C6H18N8O6S2 (P-1): calculated and measured properties

Volume
- expt.: 9.19 Å³/atom (100 K, diffraction)
- calculated, SevenNet-0+D3(BJ) (machine-learned potential): 9.175 Å³/atom
- calculated, rVV10: 9.095 Å³/atom
- calculated, HSE06+D3: 9.099 Å³/atom
- calculated, MACE-MPA-0+D3(BJ) (machine-learned potential): 9.528 Å³/atom
- calculated, r2SCAN+rVV10: 8.84 Å³/atom
- calculated, r2SCAN+D3(BJ): 8.922 Å³/atom